Crystal; Symmetry; System; Theory; Remark; Result; experiment
GePbS4; I-4; -; HSE06; doubtful; electron effective mass 0.49 electron masses; -
Cd2InLiSe4; I-42m; -; HSE06; -; formation energy -0.89 eV per atom; -
AlGa3In4Sb8; P-4m2; -; rev-vdW-DF2; doubtful: it includes the strain energy of another functional's geometry; formation energy -0.09 eV per atom; -
Ga2Se3TeTl2; R3m; -; PET-OMat-S+D3(BJ) (machine-learned potential); without LO-TO splitting; highest zone-center phonon 275 cm⁻¹; -
S3TeW2; P3m1; +2% uniaxial strain along [11-20]; r2SCAN+D3(BJ); -; "lattice constant a 3.257 Å; lattice constant c 12.80 Å; density 8.257 g/cm³; mean distance to the nearest neighbour 2.458 Å; shortest distance from S to its first shell of neighbours 2.402 Å; longest distance from S to its first shell of neighbours 2.437 Å"; -
CuTe2Y; I-42d; -; SCAN+rVV10; -; calculated band gap 1.29 eV; CuTe2Y (low-temperature trigonal, P-3m1): band gap = 0.6 eV (ceramic)
Cr2Ti; Fd-3m; +1% uniaxial strain along [111]; PBEsol; without LO-TO splitting; highest zone-center phonon 422 cm⁻¹; -
GeTi; P63/mmc; -; vdW-DF-C09; -; calculated band gap 0.00 eV; -
WRuNi2; P4/mmm; -; PBEsol+DMFT; -; "largest lasting moment of a d shell in the paramagnet 0.067 μB; largest instantaneous moment of a d shell 1.498 μB; mass enhancement of the quasiparticles 1.199"; -
Ba4OS3; C2/m; -; PET-MAD-S 1.6 (machine-learned potential); -; volume 29.3 Å³ per atom; -
Ga2Pd; Fm-3m; -; LDA; -; bulk modulus 123 GPa; -
MgCd3; Pm-3m; -; PET-OMAD-S (machine-learned potential); -; "shear modulus (Hill average) 10.30 GPa; Young's modulus (Hill average) 29.03 GPa; elastic constant C11 75.27 GPa; elastic constant C12 41.64 GPa; elastic constant C44 7.34 GPa; Poisson's ratio (Hill average) 0.408"; MgCd3 (P63/mmc): shear modulus = 11 GPa (Voigt average from measured stiffnesses)
CuHfPtZn; F-43m; -; PBEsol; -; "elastic constant C44 40.30 GPa; Drude plasma energy (mean over directions) 4.947 eV; resistivity times mean free path, ρλ (mean over directions) 10.64 10⁻¹⁶ Ω m²; Poisson's ratio (Hill average) 0.436; longitudinal speed of sound in a polycrystal 3.832 km/s; transverse speed of sound in a polycrystal 1.288 km/s"; -
Mg2Zn3SeTe4; R3m; -; PBEsol; -; calculated smallest direct gap 1.233 eV; -
Re4S5Se3; P3m1; on the lattice of W4S5Se3; LDA; -; "density of states within about 0.4 eV of the Fermi level 0.941 states/eV per atom; largest spin moment on one atom 0.001 μB; spin polarisation near the Fermi level 4.27 %"; -
AlPS4; I-4; -; LDA; -; "hole mass (harmonic mean over directions) 0.763 m_e; shear modulus (Hill average) 19.35 GPa; Young's modulus (Hill average) 48.52 GPa; elastic constant C11 56.49 GPa; elastic constant C12 6.22 GPa"; -
InNbSn; Cmcm; -; r2SCAN; -; density of states within about 0.2 eV of the Fermi level 0.338 states/eV per atom; -
2H-AlCuO2; -; -1.2% biaxial strain in the (11-20) plane; PBEsol; -; volume 9.7 Å³ per atom; unstrained AlCuO2 (P63/mmc): volume = 9.99 Å³/atom (diffraction)
Ga2Ir; Immm; -; LDA; -; calculated band gap 0.00 eV; -
F4ORb2STe; Cm; -; PBEsol; -; volume 20.1 Å³ per atom; -
SrZrSeO6; P312; -; evGW0@r2SCAN; -; calculated band gap 4.60 eV; -
PtSe6SnV; Cm; -; r2SCAN; doubtful: it includes the strain energy of another functional's geometry; formation energy -0.52 eV per atom; -
BeO; P42/mnm; -1% uniaxial strain along [110]; Tersoff (force field); -; "energy relative to the unstrained cell 1.193 meV/atom; uniaxial stress, positive in tension -4.232 GPa"; -
Al2BAs2Sb; Imm2; -; PET-OMat-S+D3(BJ) (machine-learned potential); -; elastic Debye temperature 391.0 K; -